DFT-r2SCAN gives NiFe13 [Amm2] (-1.5% equibiaxial strain in (100)) (remark: doubtful: it relaxed to a cell whose proportions differ from the given one's by over 8%) a V/N of 11.8 Å³/atom.

DFT-PBEsol predicts that B6As5Sb [Pm] has a V/N of 14.3 Å³/atom.

PET-OMat-S+D3(BJ) (machine-learned potential) gives Te [R-3] (at a pressure of 1.5 GPa) a V/N of 31.4 Å³/atom. Measurements on Te (P3121) at ambient pressure find a volume of 33.99 Å³/atom (diffraction).

DFT-r2SCAN gives Mn6Fe5Ge [Immm] a V/N of 13.5 Å³/atom.